BGaP4Sc2 (space group Pm, no. 6); HSE06; density of electronic states g(E) within roughly 0.2 eV on either side of the Fermi level 0.095 states/eV per atom
Al2IrPt (space group Pmmm, no. 47); r2SCAN+SOC; density of electronic states g(E) within roughly 0.2 eV on either side of the Fermi level 0.246 states/eV per atom; mean Fermi velocity ⟨v_F⟩ 8.449 10⁵ m/s
GeHf (space group Pnma, no. 62); BLYP; density of electronic states g(E) within roughly 0.2 eV on either side of the Fermi level 0.234 states/eV per atom
CGaNbZr (space group P-6m2, no. 187); r2SCAN-L; density of electronic states g(E) within roughly 0.2 eV on either side of the Fermi level 0.347 states/eV per atom
Cd2LaZn3 (space group P6/mmm, no. 191), on the lattice of Mg2LaZn3; AM05; density of electronic states g(E) within roughly 0.2 eV on either side of the Fermi level 0.424 states/eV per atom
CuInPd2 (space group Fm-3m, no. 225); MS0; density of electronic states g(E) within roughly 0.2 eV on either side of the Fermi level 0.405 states/eV per atom; mean Fermi velocity ⟨v_F⟩ 8.037 10⁵ m/s
Mn3Ru (space group Pm-3m, no. 221); LAK (remark: doubtful: a missing or small moment may come from starting with too little spin, or none); density of electronic states g(E) within roughly 0.2 eV on either side of the Fermi level 1.473 states/eV per atom
Ir2PtTi3 (space group P4/mmm, no. 123), +2.4% biaxial strain in the (001) plane; LDA; density of electronic states g(E) within roughly 0.2 eV on either side of the Fermi level 1.091 states/eV per atom; energy relative to the unstrained structure 15.07 meV/atom; ⟨σ_∥⟩ (tension positive) 5.489 GPa
Pd6ScZr (space group P4/mmm, no. 123); WC; density of electronic states g(E) within roughly 0.2 eV on either side of the Fermi level 0.365 states/eV per atom
C2NbTi (space group Pmmn, no. 59); WC; density of electronic states g(E) within roughly 0.2 eV on either side of the Fermi level 0.323 states/eV per atom
SrCu2 (space group Fd-3m); PBEsol; density of electronic states g(E) within roughly 0.2 eV on either side of the Fermi level 0.655 states/eV per atom
Au4Hf (space group I4/m, no. 87), +1% uniaxial strain along [001]; r2SCAN+SOC; density of electronic states g(E) within roughly 0.2 eV on either side of the Fermi level 0.271 states/eV per atom; energy relative to the unstrained structure 0.270 meV/atom; axial stress under uniaxial loading (tensile positive) 0.533 GPa
CsCl-type rhodium aluminide, -1% biaxial strain in the (111) plane; r2SCAN; density of electronic states g(E) within roughly 0.2 eV on either side of the Fermi level 0.252 states/eV per atom; mean Fermi velocity ⟨v_F⟩ 6.009 10⁵ m/s; energy relative to the unstrained structure 3.525 meV/atom; ⟨σ_∥⟩ (tension positive) -4.322 GPa
TiNb2Mo3 (space group Cmmm); r2SCAN+SOC; density of electronic states g(E) within roughly 0.2 eV on either side of the Fermi level 1.051 states/eV per atom
Pd3Pt (space group Cmmm, no. 65); HSE06; density of electronic states g(E) within roughly 0.2 eV on either side of the Fermi level 1.374 states/eV per atom; mean Fermi velocity ⟨v_F⟩ 3.286 10⁵ m/s
Co2MoW (space group Cmmm, no. 65), on the lattice of TaMoCo2; WC; density of electronic states g(E) within roughly 0.2 eV on either side of the Fermi level 0.771 states/eV per atom; mean Fermi velocity ⟨v_F⟩ 3.880 10⁵ m/s; largest on-site spin moment 0.000 μB
Ge2C (space group I-4m2); r2SCAN; density of electronic states g(E) within roughly 0.2 eV on either side of the Fermi level 0.025 states/eV per atom
Al3InSb4 (space group I4/mmm, no. 139); HSE06; density of electronic states g(E) within roughly 0.2 eV on either side of the Fermi level 0.505 states/eV per atom
CuGaSn (space group P4/nmm, no. 129); LDA; density of electronic states g(E) within roughly 0.2 eV on either side of the Fermi level 0.355 states/eV per atom
HfNbSi2C4 (space group P3m1); optB88-vdW; density of electronic states g(E) within roughly 0.2 eV on either side of the Fermi level 0.376 states/eV per atom
L21 AlCo2Ta, -2.25% biaxial strain in the (001) plane, other dimensions held; HSE06; density of electronic states g(E) within roughly 0.2 eV on either side of the Fermi level 0.137 states/eV per atom; degree of spin polarisation around E_F 99.74 %; largest on-site spin moment 1.328 μB; energy relative to the unstrained structure 20.33 meV/atom; ⟨σ_∥⟩ (tension positive) -11.60 GPa [observed: unstrained AlCo2Ta (Fm-3m): ordered moment = 0.75 μB (for Co)]
C5Mo2Si2Ti (space group P3m1, no. 156); PBEsol; density of electronic states g(E) within roughly 0.2 eV on either side of the Fermi level 0.360 states/eV per atom; isotropic shear modulus μ (Hill approximation) 68.87 GPa; Young's modulus (Voigt–Reuss–Hill average) 186.8 GPa; elastic tensor component C11 338.0 GPa; elastic tensor component C12 149.7 GPa; elastic tensor component C13 141.7 GPa
MoNi5 (space group P-62m, no. 189); LDA; density of electronic states g(E) within roughly 0.2 eV on either side of the Fermi level 1.159 states/eV per atom
GeIr6Si (space group I-42m, no. 121), +2.25% uniaxial strain along [001]; WC; density of electronic states g(E) within roughly 0.2 eV on either side of the Fermi level 0.569 states/eV per atom
Al2AsIn3N4 (space group R3m, no. 160); WC (remark: doubtful); density of electronic states g(E) within roughly 0.2 eV on either side of the Fermi level 0.052 states/eV per atom
Al3Cu2La (space group P6/mmm, no. 191); HISS; density of electronic states g(E) within roughly 0.2 eV on either side of the Fermi level 0.242 states/eV per atom
layered LiMoO2 (space group R-3m), at 4 GPa; WC; density of electronic states g(E) within roughly 0.2 eV on either side of the Fermi level 0.239 states/eV per atom; mean Fermi velocity ⟨v_F⟩ 6.622 10⁵ m/s
NbRh6V (space group P4/mmm, no. 123); SCAN+rVV10; density of electronic states g(E) within roughly 0.2 eV on either side of the Fermi level 0.470 states/eV per atom
GaNb6Rh (space group Pm-3, no. 200); SOGGA; density of electronic states g(E) within roughly 0.2 eV on either side of the Fermi level 1.160 states/eV per atom
face-centered cubic palladium, +0.8% biaxial strain in the (110) plane; HSE06; density of electronic states g(E) within roughly 0.2 eV on either side of the Fermi level 1.515 states/eV per atom; mean Fermi velocity ⟨v_F⟩ 3.741 10⁵ m/s; energy relative to the unstrained structure 0.940 meV/atom; ⟨σ_∥⟩ (tension positive) 1.305 GPa
MoN (molybdenum mononitride) (space group P63/mmc, no. 194), +1.2% biaxial strain in the (10-10) plane; optB88-vdW; density of electronic states g(E) within roughly 0.2 eV on either side of the Fermi level 0.394 states/eV per atom
ZrSi2 (space group Cmcm), +1.5% uniaxial strain along [100]; PBEsol; density of electronic states g(E) within roughly 0.2 eV on either side of the Fermi level 0.244 states/eV per atom; energy relative to the unstrained structure 2.292 meV/atom; axial stress under uniaxial loading (tensile positive) 2.981 GPa